r2SCAN+U run on NaNi2SbO6 in #149 finished: largest local moment = 1.65 μB, magnetisation μ0M = 0.00 T, energy of the lowest non-ferromagnetic order relative to the ferromagnetic state = -2 meV per magnetic atom
r2SCAN+U run on FePO4 in Cc finished: largest local moment = 3.85 μB, magnetisation μ0M = 0.00 T, energy of the lowest non-ferromagnetic order relative to the ferromagnetic state = -16 meV per magnetic atom [expt.: FePO4 (Pnma): ordered moment = 4.15 μB (for Fe, at 2 K, by neutron diffraction, on a powder)]
r2SCAN run on Mn4AuAl in #123 finished: largest local moment = 3.86 μB, magnetisation μ0M = 0.00 T, abs((N_↑ − N_↓)/(N_↑ + N_↓)) at EF = 0.0 %, energy of the lowest non-ferromagnetic order relative to the ferromagnetic state = -197 meV per magnetic atom
r2SCAN run on Ca3MnS4 in R-3m finished: largest local moment = 4.46 μB, magnetisation μ0M = 0.00 T, energy of the lowest non-ferromagnetic order relative to the ferromagnetic state = -3 meV per magnetic atom
r2SCAN+U run on LiMn2CrO4 in #74 finished: largest local moment = 4.16 μB, magnetisation μ0M = 0.45 T, energy of the lowest non-ferromagnetic order relative to the ferromagnetic state = -63 meV per magnetic atom
r2SCAN run on CrFeCoGe in #119 finished: largest local moment = 2.24 μB, magnetisation μ0M = 0.00 T, abs((N_↑ − N_↓)/(N_↑ + N_↓)) at EF = 0.0 %, energy of the lowest non-ferromagnetic order relative to the ferromagnetic state = -20 meV per magnetic atom [expt.: CrFeCoGe (F-43m): saturation moment per atom = 0.7625 μB (polycrystal, 1.8 K, VSM)]
r2SCAN run on KCoF4 in #36 finished: largest local moment = 2.98 μB, magnetisation μ0M = 0.00 T, energy of the lowest non-ferromagnetic order relative to the ferromagnetic state = -98 meV per magnetic atom
r2SCAN run on ScVRe in Cmcm finished: largest local moment = 1.41 μB, magnetisation μ0M = 0.00 T, abs((N_↑ − N_↓)/(N_↑ + N_↓)) at EF = 0.0 %, energy of the lowest non-ferromagnetic order relative to the ferromagnetic state = -17 meV per magnetic atom
r2SCAN run on CrZrF6 in #139 finished: largest local moment = 3.14 μB, magnetisation μ0M = 0.00 T, energy of the lowest non-ferromagnetic order relative to the ferromagnetic state = -1 meV per magnetic atom
r2SCAN run on DyCu3Mn4O12 in #204 (remark: 4f moments left out) finished: largest local moment = 2.70 μB, magnetisation μ0M = 0.62 T, abs((N_↑ − N_↓)/(N_↑ + N_↓)) at EF = 100 %
r2SCAN+rVV10 run on Co5Se4I2 in #164 finished: largest local moment = 1.99 μB, magnetisation μ0M = 0.00 T, abs((N_↑ − N_↓)/(N_↑ + N_↓)) at EF = 0.0 %, energy of the lowest non-ferromagnetic order relative to the ferromagnetic state = -10 meV per magnetic atom
r2SCAN+U run on Fe3IrF12 in #167 finished: largest local moment = 4.06 μB, magnetisation μ0M = 0.00 T, energy of the lowest non-ferromagnetic order relative to the ferromagnetic state = -79 meV per magnetic atom
r2SCAN run on LuCu3Mn4O12 in Im-3 finished: largest local moment = 2.70 μB, magnetisation μ0M = 0.62 T, abs((N_↑ − N_↓)/(N_↑ + N_↓)) at EF = 100 %, energy of the lowest non-ferromagnetic order relative to the ferromagnetic state = 34 meV per magnetic atom
r2SCAN+U run on lithium manganese arsenate (LiMnAsO4) in #62 finished: largest local moment = 4.24 μB, magnetisation μ0M = 0.00 T, energy of the lowest non-ferromagnetic order relative to the ferromagnetic state = -14 meV per magnetic atom
r2SCAN+U+rVV10 run on V2O3(OH) in #26 finished: largest local moment = 1.42 μB, magnetisation μ0M = 0.52 T, energy of the lowest non-ferromagnetic order relative to the ferromagnetic state = 7 meV per magnetic atom
r2SCAN+U run on LiMnFeF6 in #150 finished: largest local moment = 4.21 μB, magnetisation μ0M = 0.00 T, energy of the lowest non-ferromagnetic order relative to the ferromagnetic state = -54 meV per magnetic atom
r2SCAN run on orthorhombic manganese phosphide finished: largest local moment = 2.25 μB, magnetisation μ0M = 0.00 T, abs((N_↑ − N_↓)/(N_↑ + N_↓)) at EF = 0.0 %, energy of the lowest non-ferromagnetic order relative to the ferromagnetic state = -26 meV per magnetic atom [expt.: ordered moment = 1.29 μB (for Mn, roughly, in the ferromagnetic phase), saturation moment per atom = 0.6 μB (low-temperature saturation value)]
r2SCAN+U run on CdFeF5 in #71 finished: largest local moment = 4.06 μB, magnetisation μ0M = 0.00 T, energy of the lowest non-ferromagnetic order relative to the ferromagnetic state = -63 meV per magnetic atom
r2SCAN run on CeCo4PdP3 in Cmcm finished: largest local moment = 1.40 μB, magnetisation μ0M = 0.48 T, abs((N_↑ − N_↓)/(N_↑ + N_↓)) at EF = 61 %, energy of the lowest non-ferromagnetic order relative to the ferromagnetic state = 17 meV per magnetic atom
r2SCAN+U run on CuMnVO5 in #15 finished: largest local moment = 3.31 μB, magnetisation μ0M = 0.00 T
PBE run on allabogdanite (diiron phosphide) finished: largest local moment = 1.56 μB, magnetisation μ0M = 0.60 T, abs((N_↑ − N_↓)/(N_↑ + N_↓)) at EF = 6 %, energy of the lowest non-ferromagnetic order relative to the ferromagnetic state = 82 meV per magnetic atom [expt.: Fe2P (P-62m): ordered moment = 1.7 μB (single crystal, for Fe, 77 K, polarized neutron diffraction at liquid-nitrogen temperature); Fe2P (hexagonal, P-62m): saturation moment per atom = 0.98 μB]
r2SCAN+rVV10 run on La5Ge3 in #12 finished: largest local moment = 0.09 μB, magnetisation μ0M = 0.00 T, abs((N_↑ − N_↓)/(N_↑ + N_↓)) at EF = 0.0 %, energy of the lowest non-ferromagnetic order relative to the ferromagnetic state = -9 meV per magnetic atom
r2SCAN+U+rVV10 run on Rb2CrTiCl6 in #5 finished: largest local moment = 3.40 μB, magnetisation μ0M = 0.00 T
r2SCAN+U run on Sr2FeGeO5 in #9 finished: largest local moment = 3.24 μB, magnetisation μ0M = 0.00 T, energy of the lowest non-ferromagnetic order relative to the ferromagnetic state = -14 meV per magnetic atom
r2SCAN+U+rVV10 run on CaMn2O4 in #20 finished: largest local moment = 3.31 μB, magnetisation μ0M = 0.00 T, energy of the lowest non-ferromagnetic order relative to the ferromagnetic state = -11 meV per magnetic atom [expt.: CaMn2O4 (orthorhombic, Pbcm): ordered moment = 3.6 μB (for Mn, 4.2 K)]
r2SCAN+U run on BiCrIrO6 in #149 finished: largest local moment = 2.23 μB, magnetisation μ0M = 0.00 T, energy of the lowest non-ferromagnetic order relative to the ferromagnetic state = -146 meV per magnetic atom
r2SCAN run on CeCoCu in #63 finished: largest local moment = 0.58 μB, magnetisation μ0M = 0.02 T, abs((N_↑ − N_↓)/(N_↑ + N_↓)) at EF = 23 %
r2SCAN+U run on Ni2MnO4 in #65 finished: largest local moment = 2.67 μB, magnetisation μ0M = 0.49 T, energy of the lowest non-ferromagnetic order relative to the ferromagnetic state = -73 meV per magnetic atom
r2SCAN+U run on CoMnTeO6 in #113 (remark: the magnetic order is undecided) finished: largest local moment = 3.21 μB, magnetisation μ0M = 0.37 T
r2SCAN run on Sc3Cr3S7 in #146 finished: largest local moment = 3.46 μB, magnetisation μ0M = 0.57 T, abs((N_↑ − N_↓)/(N_↑ + N_↓)) at EF = 46 %, energy of the lowest non-ferromagnetic order relative to the ferromagnetic state = 44 meV per magnetic atom
r2SCAN+U run on Cs2NaFeF6 in #164 (remark: the magnetic order is undecided) finished: largest local moment = 4.07 μB, magnetisation μ0M = 0.30 T, energy of the lowest non-ferromagnetic order relative to the ferromagnetic state = 0.0 meV per magnetic atom
r2SCAN run on Na3Fe2S4 in #2 finished: largest local moment = 3.38 μB, magnetisation μ0M = 0.00 T, energy of the lowest non-ferromagnetic order relative to the ferromagnetic state = -219.3 meV per magnetic atom